CuGe$_{6}$Te$_{7}$ (P$\bar{1}$) | r2SCAN+rVV10 | calculated energy gap: 0.00 eV
BP (P4$_{2}$/mnm) | HSE06 with spin-orbit coupling | ΔE$_{g}$ (smallest vertical gap minus band gap, HSE06 with SOC): 0.98 eV | HSE06 energy gap without minus with spin-orbit interaction: 0.02 eV
KNaO$_{6}$Ta$_{2}$ (Fm$\bar{3}$m) | r²SCAN | V/N: 12.5 Å^3/atom
Co$_{3}$IrPd$_{2}$ (Amm2), (100) face, slab: large | r²SCAN | DFT-r2SCAN H$_{2}$O adsorption energy: -0.54 eV | DFT-r2SCAN NH$_{3}$ adsorption energy: -0.86 eV | r²SCAN relative adsorption energy ΔΔE_ads(H$_{2}$O − NH$_{3}$): 0.32 eV
MoNa$_{2}$O$_{6}$Ti (C2) | r²SCAN | total magnetic moment per atom: 0.00 μB per atom
AsSc$_{3}$Te (Pnma) | PBEsol | volumetric mass density: 5.24 g/cm³ | energy relative to competing phases: -1 meV per atom | DOS at E$_{F}$: 0.80 per eV per atom
AlLiO$_{4}$Si (P6$_{4}$22) | r²SCAN | V/N: 12.8 Å^3/atom [experiment: AlLiO4Si (Pna21): volume 11.54 Å³/atom (diffraction)]
Al$_{4}$MnRh$_{2}$ (R$\bar{3}$m) | r²SCAN | total magnetic moment per atom: 0.00 μB per atom
InNaNb$_{8}$ (P4/nmm) | r2SCAN+rVV10 | volumetric mass density: 7.47 g/cm³ | energy relative to competing phases: 41 meV per atom | cohesive energy: 5.80 eV per atom | DOS at E$_{F}$: 1.07 per eV per atom
InNb$_{2}$S$_{4}$Sn (R$\bar{3}$m) | r2SCAN+rVV10 | V/N: 20.7 Å^3/atom
CdCu$_{4}$Ge$_{2}$O$_{8}$Zn (Pbcm), (010) face | r²SCAN | IP: 4.93 eV
Ta35WN18 (Cm) | PBEsol | bulk modulus B: 305 GPa
FePa (Cmcm), no spin | r2SCAN+rVV10 | shear modulus G: 28.5 GPa | Young's modulus: 80.5 GPa
AsHf$_{4}$Ir$_{2}$Pd$_{2}$SbSn$_{2}$ (C2) | r²SCAN | bulk modulus B: 150 GPa
Al$_{2}$CsLa$_{3}$Si$_{2}$Te$_{2}$ (R$\bar{3}$m) | r2SCAN+rVV10 | volumetric mass density: 5.12 g/cm³ | cohesive energy: 4.62 eV per atom | DOS at E$_{F}$: 0.41 per eV per atom
Cd$_{3}$Se$_{6}$Si$_{2}$ (P$\bar{3}$1c), (10$\bar{1}$2) face | r2SCAN+rVV10 | γ$_{surf}$: 0.46 J/m^2